Simulation summary

1. monoclinic As2Te3 in P21/c, no. 14: DFT-HSE06 calculated band gap 1.19 eV; vs measured: band gap = 1.0 eV
2. α-cristobalite SiO2: DFT-r2SCAN volume 14.3 Å³/atom; vs measured: volume = 14.40 Å³/atom (338 K, diffraction)
3. Fe4CoPd6Pt7 in Amm2: DFT-r2SCAN largest atomic moment 3.57 μB, size of the spin polarisation at Fermi level 40 %
4. LiBa3RuNb4O15 in Cm: PBEsol+DMFT at 600 K magnetic ions' share of the states at the poorer edge of the gap by DMFT, taken as 0 if there is no gap or a wide band sets it 0.00 %
5. WMoS8 in Pc: r²SCAN+D4 density 3.81 g/cm³, energy above competing phases 20 meV/atom
6. Ir3Cu5 in P63/mmc: DFT-r2SCAN net magnetic moment 0.00 μB/atom
7. monoclinic mercury zinc selenide (HgZn4Se5) in C2, no. 5: r²SCAN+rVV10 volume 23.6 Å³/atom
8. triclinic Si2S5 in P-1, no. 2: r²SCAN+rVV10 formation energy -0.62 eV/atom